Q: What does HSE06 give for PbBiO2Br (P4/mmm)?
A: The calculated least direct gap is 1.94 eV.
Experimentally, PbBiO2Br (alloy, I4/mmm) has a band gap of 2.47 eV (optical absorption edge).

Task: estimate the r²SCAN+rVV10 result for Rb7K3Cl10 (Cm).
Answer: volume 37.7 Å³ per atom

Task: estimate the r²SCAN result for CsNiCl3 (P63/mmc).
Answer: formation energy -1.62 eV per atom

Q: What does r²SCAN+rVV10 give for LiScSe2 (Cmme)?
A: The calculated band gap is 1.28 eV.